Simulation summary

SevenNet-0 (machine-learned potential) run on Cs2Pb2Br3Cl3 [R-3m], +2% equibiaxial strain in (0001) finished: energy relative to the unstrained cell = 2.194 meV/atom, mean in-plane stress, positive in tension = 0.429 GPa
SCAN run on Te2SeO9 [P-3m1], at 12 GPa finished: theoretical band gap = 0.00 eV
PET-OMat-S (machine-learned potential) run on Sr2HgP2 [Ibam] finished: volume = 27.9 Å³/atom
PET-OMat-S (machine-learned potential) run on CeYCo4Si4 [C2/m], -2% equibiaxial strain in (001) finished: energy relative to the unstrained cell = 10.42 meV/atom, mean in-plane stress, positive in tension = -5.775 GPa
PET-OMat-S (machine-learned potential) run on MgNiTi4O8 [F-43m] finished: longitudinal speed of sound in a polycrystal = 7.269 km/s, transverse speed of sound in a polycrystal = 3.588 km/s, elastic Debye temperature = 536.8 K
r2SCAN+rVV10 run on zinc-blende gallium nitride finished: bulk modulus = 195 GPa; vs experimental value: GaN (hexagonal, P63mc): bulk modulus = 188 GPa
DFT-LDA run on LiAlBr4 [Cmmm] finished: energy of formation = -1.52 eV/atom
DFT (PBE) run on WSiO4 [I-4m2] (remark: doubtful) finished: hole mass (harmonic mean over directions) = 2.348 m_e
GFN1-xTB (tight binding) run on GaB5N6 [P-62m], -2.4% equibiaxial strain in (11-20) (remark: doubtful: it relaxed to a cell whose proportions differ from the given one's by over 8%) finished: theoretical smallest direct gap = 2.610 eV
MACE-MPA-0 (machine-learned potential) run on PtNiSi [F-43m], P = 2.5 GPa finished: lowest optical phonon at the zone centre (negative if imaginary) = 145.2 cm⁻¹
rev-vdW-DF2 run on In3Au5O4 [Cm] finished: density of states within about 0.4 eV of the Fermi level = 0.166 states/eV per atom
PET-OMat-S (machine-learned potential) run on Ca6N2SbAs [Fm-3m], -2.4% biaxial strain in the (110) plane finished: volume = 21.6 Å³/atom
DFT (PBE) run on Ti3Si3N8 [Pm] finished: theoretical band gap = 1.76 eV
r2SCAN meta-GGA run on PtCoO2 [R-3m], +3% uniaxial strain along [0001] (remark: doubtful) finished: density of states within about 0.2 eV of the Fermi level = 0.188 states/eV per atom
DFT (PBE) run on HfZrNb2O8 [P2/m], -1.5% uniaxial strain along [010] finished: longest distance from Nb to its first shell of neighbours = 2.186 Å, mean transverse strain = 0.625 %
DFT (PBE) run on Zr2Se3Te, sheet finished: electron affinity = 5.35 eV
GFN1-xTB (tight binding) run on rock-salt silicon carbide [Fm-3m], under uniaxial strain of +2.4% in the [111] direction (remark: without LO-TO splitting) finished: top optical phonon = 275 cm-1; vs experimental value: unstrained SiC (3-layer polytype, F-43m): highest zone-centre phonon = 795 cm⁻¹ (Raman)
r2SCAN+rVV10 run on Mg14ZnSb [P-6m2] finished: theoretical band gap = 0.00 eV
DFT (PBEsol) run on Ba2NiMoO6 [Fm-3m], on the lattice of Sr2NiMoO6 finished: mean distance to the nearest neighbour = 2.085 Å, mean distance from the Ba site to its 12 nearest neighbours = 2.760 Å
PW91 run on HfZrVSe6, nanosheet, +2% in-plane biaxial strain finished: work function = 5.48 eV
GFN1-xTB (tight binding) run on InGaN2 [P3m1], under +3.6% shear between [0001] and [1-100] finished: lowest optical phonon at the zone centre (negative if imaginary) = 78.44 cm⁻¹
MACE-MPA-0 (machine-learned potential) run on KLiTa2O6 [R32] (remark: without LO-TO splitting) finished: top optical phonon = 907 cm-1
DFT (PBE) run on SnGeSi2O8 [R3m] finished: mean electron mass = 0.51 m_e
DFT (PBE) run on InAl4P5 [R3m], -3% uniaxial strain along [0001] finished: lattice constant a = 3.980 Å, lattice constant c = 47.05 Å, density = 2.914 g/cm³, mean distance to the nearest neighbour = 2.366 Å, shortest distance from Al to its first shell of neighbours = 2.332 Å, longest distance from Al to its first shell of neighbours = 2.405 Å
r2SCAN meta-GGA run on TiZr2O6 [Immm], P = 3 GPa finished: theoretical band gap = 2.15 eV
DFT (PBE) run on Co3Pd2Ni2 [R3m], +0.8% equibiaxial strain in (0001) finished: lattice constant a = 2.637 Å, lattice constant c = 43.63 Å, density = 9.617 g/cm³, mean distance to the nearest neighbour = 2.538 Å, shortest distance from Pd to its first shell of neighbours = 2.637 Å, longest distance from Pd to its first shell of neighbours = 2.663 Å
DFT-LDA run on Cu2WS2Se2, nanosheet, +1.6% in-plane biaxial strain finished: mean electron mass = 1.07 m_e
DFT (PBEsol) run on Co4B3 [C2/c] finished: density = 7.920 g/cm³, mean distance to the nearest neighbour = 1.946 Å, lattice constant a = 6.239 Å, lattice constant b = 4.847 Å, lattice constant c = 7.569 Å, β of the conventional cell = 100.7 °
LAK run on Pb2WO5 [C2/m] finished: mean electron mass = 1.09 m_e
SCAN run on Mg4HfSnO8 [P2/m] finished: theoretical smallest direct gap = 4.239 eV
r2SCAN meta-GGA run on LaCrGe3 [P63/mmc], +3% biaxial strain in the (11-20) plane finished: density of states within about 0.2 eV of the Fermi level = 0.393 states/eV per atom, spin polarisation near the Fermi level = 31.86 %, largest spin moment on one atom = 2.808 μB; vs experimental value: unstrained LaCrGe3 (P63/mmc): ordered moment = 1.22 μB (for Cr, by neutron diffraction)
DFT (PBE) run on CrAs (chromium arsenide) [P6_3/mmc] finished: net moment = 1.24 μB/atom; vs experimental value: CrAs (zincblende, F-43m): saturation moment per atom = 1.5 μB (film, 300 K, epitaxial on GaAs(001), field in plane, SQUID magnetometry)